{"compound": "wurtzite zinc telluride", "space_group": "P6₃mc", "measured": "volume = 27.59 Å³/atom (diffraction)", "method": "DFT-PBEsol", "mean atomic volume [Å^3/atom]": 27.9}
{"compound": "ordered Sr₀.₅Ca₁.₅Pb₃Ga", "space_group": "R3m", "method": "vdW-DF", "mean atomic volume [Å^3/atom]": 33.1}